{"compound": "rhombohedral ordered Sc0.5Al0.5N", "space_group": "R3m", "method": "DFT (PBEsol)", "volume [Å³/atom]": 12.3}
{"compound": "cubic IrTe2 (iridium ditelluride)", "space_group": "Pa-3", "system": "+3% uniaxial strain along [111]", "method": "PET-MAD-S 1.6 (machine-learned potential)", "volume [Å³/atom]": 23.5, "measured": "unstrained IrTe2 (C2): volume = 23.77 Å³/atom (100 K, diffraction)"}
{"compound": "thortveitite-type indium germanate", "space_group": "C2/m", "method": "PET-OMat-S (machine-learned potential)", "volume [Å³/atom]": 13.5, "measured": "volume = 12.54 Å³/atom (diffraction)"}
{"compound": "cubic ordered Sc0.5Ga0.5N", "space_group": "Fd-3m", "method": "DFT (PBEsol)", "volume [Å³/atom]": 10.3}